First-principles data

1. NiCo4Fe5 [Cmmm], +2.4% biaxial strain parallel to (001): DFT-PBE theoretical bandgap energy 0.00 eV
2. Cd2HgZnS4 [P3m1], on the lattice of Cd2HgZnSe4: PBE0@PBE theoretical bandgap energy 1.92 eV
3. ordered Sb2S1.5Se0.5Te, two-dimensional structure, uniaxial strain εyy = -1.2%, y in-plane and ⊥ shortest lattice vector: HSE06@PBE theoretical bandgap energy 1.15 eV
4. ordered In0.5Ga0.5AlO3 [R3]: GW (G0W0@PBE) theoretical bandgap energy 4.99 eV
5. rocksalt calcium monosulfide [Fm-3m], [110]–[001] shear strain: +4.5%: GW (G0W0@PBE) theoretical bandgap energy 4.05 eV; vs measured: unstrained CaS (Fm-3m): band gap = 4.43 eV (roughly, an indirect gap between Γ and X, at an unstated temperature)
6. Al3As2Sb [Cm], +3% biaxial strain parallel to (001): HSE06@PBE theoretical bandgap energy 1.67 eV
7. RhRu5 [P-3m1], +2.4% biaxial strain parallel to (0001): DFT-PBEsol theoretical bandgap energy 0.00 eV
8. ordered Sn0.5Ge0.5S0.5Se1.5 [P3m1]: HSE06@PBE theoretical bandgap energy 0.63 eV
9. ordered Zr0.5Ti0.5Si0.5Ge0.5 [Pm]: LAK theoretical bandgap energy 0.00 eV
10. Ti2PbBaO6 [Pmm2]: GW (G0W0@PBE) theoretical bandgap energy 3.71 eV
11. GeSi6C6Sn [R3m], +1% uniaxial strain along [11-20]: GFN1-xTB (tight binding) theoretical bandgap energy 0.00 eV
12. SnPb2SeTe2 [Imm2], +1.6% biaxial strain parallel to (010): DFT-r2SCAN theoretical bandgap energy 0.53 eV
13. damiaoite (In2Pt), -2% biaxial strain parallel to (001): DFT-r2SCAN theoretical bandgap energy 0.00 eV
14. AlN, sheet: rSCAN theoretical bandgap energy 3.40 eV
15. SnGe3S2Se2 [Pm], -1.6% biaxial strain in the (001) plane: rev-vdW-DF2 theoretical bandgap energy 0.49 eV
16. elemental gallium [Cmce], -1% biaxial strain parallel to (100): DFT-PBEsol theoretical bandgap energy 0.00 eV; vs measured: unstrained Ga (Cmce): band gap = 0 eV (a metal, no gap)